Bi2Ge3O9 in P63/m was studied in DFT-r2SCAN, where its bismuth electric field gradient (V_zz) equals -54.2 ×10²¹ V/m², its asymmetry parameter of the electric field gradient at Bi equals 0.00, its magnitude of C_Q(Bi) equals 553 MHz, its highest Bi NQR frequency equals 92.2 MHz, its germanium electric field gradient (V_zz) equals 6.85 ×10²¹ V/m² and its asymmetry parameter of the electric field gradient at Ge equals 0.60. Measurements on it find a quadrupole coupling of 618.82 MHz (for Bi, for ²⁰⁹Bi, at 77 K, by nuclear quadrupole resonance, on a powder).

Lu2Mo3O12 in P-421m was studied in DFT-r2SCAN, where its lutetium electric field gradient (V_zz) equals -13.0 ×10²¹ V/m², its asymmetry parameter of the electric field gradient at Lu equals 0.07, its magnitude of C_Q(Lu) equals 1094 MHz and its highest Lu NQR frequency equals 234 MHz.

Within DFT-r2SCAN, La4Ce3AcN8 in R-3m is found to have an actinium electric field gradient (V_zz) of 18.3 ×10²¹ V/m² and an asymmetry parameter of the electric field gradient at Ac of 0.00.

Within DFT-r2SCAN, monoclinic Gd3ONS2 in C2/m, no. 12 is found to have an oxygen electric field gradient (V_zz) of -1.28 ×10²¹ V/m², an asymmetry parameter of the electric field gradient at O of 0.85, a magnitude of C_Q(O) of 0.791 MHz, a highest O NQR frequency of 0.214 MHz, a nitrogen electric field gradient (V_zz) of -1.63 ×10²¹ V/m² and an asymmetry parameter of the electric field gradient at N of 0.22.